Crystal & Space group & System & Method & Volume per atom [Å3/atom] & lab value \\
\hline
CsPdCl₃ & C2/m & - & HSE & 35.8 & - \\
Ga₂STe₂ & Imm2 & - & GGA-PBEsol & 28.0 & - \\
Hf4Mo & R-3m & - & r²SCAN & 20.6 & - \\
KNO2 & Cm & - & MACE-MPA-0 (machine-learned potential) & 19.6 & volume 18.41 Å³/atom (diffraction) \\
1T-HfSe2 & P-3m1 & at 3 GPa & r2SCAN+D3(BJ) & 23.3 & - \\
MgRh5 & P-62m & +1% biaxial strain in the (0001) plane & GGA-PBEsol & 14.1 & - \\
TaVC & P31m & - & GGA-PBEsol & 12.1 & - \\
Ti₂S₂SeTe & P3m1 & - & r2SCAN+rVV10 & 22.1 & - \\
SiBiS3 & P-31m & - & rVV10 & 25.0 & - \\
ZnTe & F-43m & - & GGA-PBEsol & 27.9 & volume 28.22 Å³/atom (diffraction) \\
zirconium nitride bromide (ZrNBr) & Pmmn & - & HSE06+D3(BJ) & 20.6 & volume 21.37 Å³/atom (diffraction) \\
BaPtGe₃ & I4mm & - & LAK & 22.6 & volume 21.31 Å³/atom (293 K, diffraction) \\